Simulation summary

Crystal & Symmetry & Case & Method & Remark & Result & experimental value \\
\hline
NbSn3S8 & P-3m1 & sheet, 1 layer & PBE+D3(BJ) & - & cleavage energy 0.4 J/m2 & - \\
ZnSnAsP & Cc & - & WC & doubtful: it includes the strain energy of another functional's geometry & energy of formation -0.1 eV/atom & - \\
1T-germanium diiodide & - & free-standing 2D crystal, 1L & r2SCAN+rVV10 & - & theoretical smallest direct gap 2.769 eV & bulk GeI2 (P-3m1): band gap 2.59 eV (optical measurement) \\
MoWN$_2$ & Pmm2 & O$_{N}$ (next to 2 Mo and 4 W), 1 in every 16 substituted & DFT (PBEsol) & - & density of states within about 0.4 eV of the Fermi level 0.529 states/eV per atom & - \\
Sb$_3$GaSe$_4$Te$_2$ & Cm & - & rev-vdW-DF2 & - & volume 28 Å³/atom & - \\
Ni$_3$CoSi$_8$ & Pmmm & Zn$_{Ni}$ (site 2 of 2), 1 in every 6 substituted & DFT (PBEsol) & - & lattice constant a 3.850 Å; lattice constant b 5.402 Å; lattice constant c 7.652 Å; mean distance from the doped site to its 8 nearest neighbours 2.451 Å; change in volume per atom 3.670 % & - \\
GaCuPtAs & P3m1 & - & DFT (PBEsol) & - & energy of formation -0.3 eV/atom & - \\
LaYSi$_2$O$_7$ & C2 & - & MACE-MPA-0 (machine-learned potential) & - & volume 14 Å³/atom & - \\